Calculated properties

monoclinic TiCr2S6 (space group C2/m) (-1.5% strain applied along the [010] axis) was studied in r2SCAN+rVV10, where its net spin moment equals 0.49 μB per atom.
Within DFT-HSE06, Ba4Zn2PNAs2 (space group Pm) (-1.5% biaxial strain in the (001) plane, other dimensions held) is found to have a calculated bandgap of 1.10 eV.
Within r2SCAN+SOC, Ca2Cu2BiSb (space group P-4m2) is found to have a volume of 23.6 Å³/atom.
Within PET-OMat-S (machine-learned potential), BaRhSi (space group P213) (remark: without LO-TO splitting) is found to have a highest phonon wavenumber at q = 0 (without LO–TO splitting) of 320 1/cm.
Within DFT-r2SCAN, cubic MnAu2Ga (space group Fm-3m) (using the MnRh2Ga cell parameters) is found to have a net spin moment of 0.97 μB per atom.
Within DFT (LDA), triclinic Zn2HgSe3 (space group P1) (using the Zn2HgS3 cell parameters) is found to have a m_h* (harmonic average over directions) of 0.564 m₀.
Within DFT-PBEsol, orthorhombic PbAu2GeO4 (space group I222) is found to have a formation energy of -0.77 eV/atom.
monoclinic Ge4Si5C3 (space group Cm) was studied in DFT-r2SCAN, where its volume equals 19.3 Å³/atom.
Al3As2Sb (space group Immm) was studied in DFT-PBEsol, where its density of states within about 0.2 eV of the Fermi energy equals 0.342 states/eV per atom.
hexagonal ZrMn6GaSn5 (space group P-6m2) was studied in DFT-r2SCAN, where its density ρ equals 7.484 g/cm³, its ⟨d_NN⟩ equals 2.790 Å, its cell parameter a equals 5.549 Å, its c lattice constant equals 9.020 Å and its mean first-shell distance ⟨R⟩ for the Sn site equals 2.890 Å.
Within DFT-HSE06, cubic Pb2AlTaO6 (space group Fm-3m) is found to have a cell parameter a of 5.542 Å, a c lattice constant of 7.839 Å, a density ρ of 9.909 g/cm³ and a ⟨d_NN⟩ of 2.105 Å.
Mn2AlB2 MAB phase (space group Cmmm) (spin-parallel state) was studied in HSE03, where its calculated bandgap equals 0.00 eV. Experimentally, Mn2AlB2 (Cmmm) has a band gap of 0 eV (metallic, no gap).
Within DFT-r2SCAN, 21H-SiC (space group P3m1) (biaxial ε_∥ = +2%, (0001) plane) is found to have a calculated minimum vertical band gap of 3.094 eV. Measurements on unstrained SiC (3C, F-43m) find a smallest direct gap of 6.0 eV (298 K).
Within HSE06+D3, C2H7ClN4O4Se (space group P-1) is found to have a calculated minimum vertical band gap of 4.022 eV.
WS3 (space group Pm-3m) (+1% uniaxial strain along [111]) was studied in GFN1-xTB (tight binding) (remark: doubtful: the k-mesh, or the interpolation on it, may be too coarse), where its volume equals 25.5 Å³/atom.
TiVMo2O6 (space group R3) (+2% uniaxial strain along [0001]) was studied in DFT-PBEsol (remark: doubtful), where its net spin moment equals 0.08 μB per atom.
tetragonal La2Ag3Sn6 (space group I4mm) was studied in DFT-r2SCAN, where its density of states within about 0.4 eV of the Fermi energy equals 0.406 states/eV per atom.
Within MACE-MPA-0 (machine-learned potential), ZnAl4As4Te (space group R3m) (remark: without LO-TO splitting) is found to have a highest phonon wavenumber at q = 0 (without LO–TO splitting) of 335 1/cm.
Within SevenNet-l3i5 (machine-learned potential), tetragonal Nb2Ag (space group P4/nmm) is found to have a Voigt–Reuss–Hill shear modulus of 34.62 GPa, a Young's modulus (Voigt–Reuss–Hill average) of 95.43 GPa, an elastic modulus C11 of 152.3 GPa, an elastic modulus C12 of 124.8 GPa, an elastic modulus C13 of 109.5 GPa and an elastic modulus C33 of 184.3 GPa.
hexagonal LuNi3Si2 (space group P6/mmm) was studied in rev-vdW-DF2, where its calculated bandgap equals 0.00 eV.
Within rev-vdW-DF2, orthorhombic W3MoSe6Te2 (space group Pmm2) is found to have a volume of 21.9 Å³/atom.
monoclinic FeAuAs4 (space group P2/m) was studied in SevenNet-l3i5 (machine-learned potential) (remark: doubtful: it relaxed to a cell whose proportions differ from the given one's by over 8%), where its formation energy equals -0.14 eV/atom.
hexagonal Sc3SnO2 (space group P6_3/mmc) (under +2.25% shear between [0001] and [1-100]) was studied in DFT-HSE06, where its calculated bandgap equals 0.00 eV.
Within PET-OMat-S (machine-learned potential), triclinic MnFeAu4Pd3 (space group P-1) (P-1 ordered phase, 100% dissimilar pairs) is found to have a volume of 16.1 Å³/atom.
Within MACE-MPA-0+D3(BJ) (machine-learned potential), monoclinic HfZr2S6 (space group C2/m) (remark: without LO-TO splitting) is found to have a highest phonon wavenumber at q = 0 (without LO–TO splitting) of 330 1/cm.
Within DFT-r2SCAN, tetragonal Cd5SeTe4 (space group I-4) (under +6.75% shear between [110] and [001]) is found to have a m_h* (harmonic average over directions) of 0.232 m₀, a ΔE vs. the undeformed cell of 9.886 meV per atom and a tangential stress of 1.379 GPa.
Within DFT-HSE06, Cd2Hg2S3Se (space group Pm) (-2.25% biaxial strain in the (010) plane, other dimensions held) is found to have a ⟨d_NN⟩ of 2.533 Å, a d_min(Cd–first shell) of 2.515 Å and a maximum first-shell bond length around cadmium of 2.611 Å.
Within DFT-r2SCAN, monoclinic Ti5VC6 (space group C2/m) is found to have a calculated bandgap of 0.00 eV.
Zn2Ge3 (space group C2/m) was studied in DFT-PBEsol, where its volume equals 17.2 Å³/atom.
Within DFT (LDA), rhombohedral Co3Zn4 (space group R-3m) (using the Ir3Zn4 cell parameters) (remark: doubtful: a control may not isolate what it is meant to, or may not be quite as described) is found to have a net spin moment of 0.35 μB per atom.
Ge7Se6Te (space group C2/m) (at 6 GPa) was studied in DFT-HSE06, where its calculated bandgap equals 0.00 eV.
Within DFT-PBEsol, rhombohedral Sr2Cu2Al (space group R-3m) is found to have a volume of 28.6 Å³/atom.